First-principles data

Q: What does MACE-MPA-0 (machine-learned potential) give for ordered AgGaS<sub>0.5</sub>Se<sub>1.5</sub> (No. 156) (remark: doubtful: it includes the strain energy of another functional's geometry)?
A: The formation energy from the elements is -0.11 eV atom⁻¹.

Q: What does r²SCAN give for Ga2Al2NSb3 (Pm)?
A: The DOS within ~0.2 eV of E<sub>F</sub> is 0.182 states/eV per atom.

Task: estimate the PBE result for HfSiTe (No. 129) (remark: doubtful).
Answer: DOS within ~0.2 eV of E<sub>F</sub> 0.135 states/eV per atom

Task: estimate the PBE result for cubic Laves phase YCo2 (Fd-3m).
Answer: theoretical VBM–CBM gap 0.00 eV
When it is measured, the band gap is 0 eV (a metal, no gap).

Task: estimate the WC result for Sc4In3N7 (R3m).
Answer: theoretical VBM–CBM gap 0.76 eV

Q: What does LDA (VWN) give for SmRuSi (No. 129)?
A: The net magnetization is 2.00 μB/atom.
Measurements on SmRuSi (P4/nmm) find a saturation moment per atom of 0.05 μB (magnetization).

Task: estimate the PBEsol result for Pb<sub>3</sub>Ge<sub>5</sub> (No. 6).
Answer: mass density 7.020 g cm⁻³, average nearest-neighbor distance 2.613 Å, cell length a 7.516 Å, unit cell dimension b 4.334 Å, lattice constant c 14.30 Å and β (conventional cell) 90.40 °

Q: What does PBEsol give for In2AlAs2Sb (P3m1) (-1.6% biaxial strain in the (0001) plane)?
A: The cell length a is 4.240 Å, the lattice constant c is 10.70 Å, the mass density is 5.265 g cm⁻³, the average nearest-neighbor distance is 2.571 Å, the minimum first-shell coordination distance d<sub>min</sub> of Sb is 2.723 Å and the distance from Sb to its farthest first-shell neighbor is 2.799 Å.

Task: estimate the PBE result for Sn<sub>2</sub>Cu (No. 225).
Answer: min. optical phonon freq. at Γ (imag. as negative) 112.7 1/cm

Task: estimate the HSE06@PBE result for a nanosheet of ZnAl<sub>2</sub>S<sub>4</sub>.
Answer: ionization potential 5.80 eV

Q: What does RPBE give for ZrNb2V3N6 (P3m1) (+2% uniaxial strain along [0001])?
A: The DOS within ~0.4 eV of E<sub>F</sub> is 0.413 states/eV per atom, the E<sub>strained</sub> − E<sub>unstrained</sub> is 6.429 meV atom⁻¹ and the tension-positive uniaxial stress is 10.35 GPa.

Q: What does r²SCAN give for Ce2ZnZrO6 (Fm-3m) (remark: doubtful: it includes the strain energy of another functional's geometry)?
A: The formation energy from the elements is -3.02 eV atom⁻¹.